Calculated properties

cubic CaZrO3 (Pm-3m) by r2SCAN+rVV10 -> computed band gap E_g 3.9 eV
delta-cesium lead triiodide by LDA -> lattice parameter a 10.156 Å, cell length b 4.679 Å, cell parameter along the c axis 17.248 Å; vs measured: a = 8.864, b = 12.484, c = 8.578 Å (295 K, diffraction, on the paper's own axes)
CaV2O6 (calcium metavanadate) (C2/m) by HSEsol -> high-frequency dielectric constant 3.37
cubic ETO by PBE+D3 -> spin magnetic moment of Eu 6.62 μB
Ag2VI3O11 (Pbca), at the r2SCAN+rVV10 geometry by r2SCAN+rVV10 with independent particles and HSE06's gap, where absorption reaches 1 per μm -> computed optical band gap energy 2.29 eV
α-lithium iodate by r2SCAN+D4 -> E_f -1.0 eV/atom; vs measured: formation enthalpy = -120.31 kcal/mol (298 K)
marcasite-type OsP2 (Pnnm), on the r2SCAN structure by B3LYP -> computed band gap E_g 1.8 eV; vs measured: band gap = 1.2 eV (powder, 300 K, optical reflectance)
Ni2VGa (Fm-3m) by PBEsol -> spin magnetic moment of Ni 0.00 μB, spin magnetic moment of V 0.00 μB
BaHo2CuO5 (Pnma) by revPBE (remark: of the electrons alone, at long wavelengths) -> refractive index 2.50, birefringence 0.493
delafossite palladium cobaltate (R-3m) by BLYP -> polycrystalline shear modulus G 83.6 GPa, E_iso 217 GPa, Poisson's ratio (polycrystalline average) 0.300, c11 281 GPa, c12 103 GPa, c13 110 GPa
α-beryllium hydride (Ibam) by PET-MAD (a learned potential that was trained on r2SCAN), at its own relaxed structure and not DFT's -> volume 8 Å³ per atom; vs measured: volume = 8.09 Å³/atom (diffraction)
SrMgSnSe4 (Fdd2) by BLYP -> volume 32 Å³ per atom; vs measured: volume = 28.47 Å³/atom (293 K, diffraction)
marcasite-type ruthenium diarsenide (Pnnm) by r2SCAN+rVV10 -> cohesive energy E_coh 4.74 eV/atom
natisite-type Li2TiGeO5 by r²SCAN (remark: on the structure from r²SCAN, of the electrons alone, at long wavelengths) -> birefringence 0.0822
alpha-KNO3 (Pnma) by PBE -> computed min. direct gap 3.01 eV
Heusler Fe2VSn by HSEsol (remark: in its own antiferromagnetic order) -> net spin moment 0.0 μB per atom
Ba3InS4Cl (I4/mcm), at the r2SCAN+rVV10 geometry by PBE0 -> computed min. direct gap 4.70 eV
La2O2Te (lanthanum oxytelluride) (I4/mmm) by AM05 -> lattice parameter a 4.089 Å, cell parameter along the c axis 12.996 Å; vs measured: a = 4.113, c = 13.08 Å (diffraction)
NaCl-type strontia by rVV10 -> c33 177 GPa, c44 53.8 GPa, c66 53.8 GPa; vs measured: C44 = 59 GPa (rock salt, single crystal)
rock-salt barium sulphide (Fm-3m) by vdW-DF-cx -> c33 108 GPa, c44 17.4 GPa, c66 17.4 GPa
TbB4 (P4/mbm) by LDA -> E_f -0.6 eV/atom
CaAl4O7 (CA2) (C2/c) by r2SCANh -> E_f -3.3 eV/atom; vs measured: formation enthalpy = -3.458 eV/atom (298 K)
wurtzite BeO (P63mc) by HSE06+D3 (remark: the highest of several in any direction) -> ω_LO(Γ) 1142 cm^-1; vs measured: zone-centre LO phonon = 1097 cm⁻¹ (wurtzite (bromellite), E1)
alpha-Al2O3 (R-3c) by HSE06 -> static ε_r 10; vs measured: static permittivity = 9.7 (at 10 GHz, substrate)
CsTi3Bi5 (P6/mmm) by r²SCAN -> net spin moment 0.0 μB per atom
zinc-blende AlAs (F-43m) by PBE+D3 -> bulk elastic modulus 73 GPa; vs measured: bulk modulus = 74 GPa (zincblende)
orthorhombic perovskite strontium plumbate by r2SCAN+rVV10 -> volume 15 Å³ per atom; vs measured: volume = 14.54 Å³/atom (diffraction)
MnGeP2 (manganese germanium diphosphide) (I-42d) by SCAN -> lattice parameter a 5.551 Å, cell parameter along the c axis 10.608 Å
HgCdSBr (Cmmm) by r2SCAN+D4 -> volume 27 Å³ per atom
NaVSi2O6 pyroxene by HSE06 -> c33 287 GPa, c44 63.9 GPa, c66 94.3 GPa
LBO (lithium triborate) (Pna21) by PBE -> volume 9 Å³ per atom; vs measured: volume = 8.98 Å³/atom (123 K, diffraction)
Ca12Al14O33 (C12A7) (I-4) by HSE06 -> computed min. direct gap 3.23 eV; vs measured: Ca12Al14O33 (I-43d): band gap = 6.5 eV (undoped insulator, to cage conduction band)